Simulation summary

crystal	space group	measured	functional	mean lattice thermal conductivity at 300 K [W/(m K)]	mean lattice thermal conductivity at 300 K with a single isotope of each element [W/(m K)]
zinc-blende cadmium selenide	#216	CdSe (P63mc): thermal conductivity 9 W/(m K) (295 K)	DFT-r2SCAN	9.079	9.401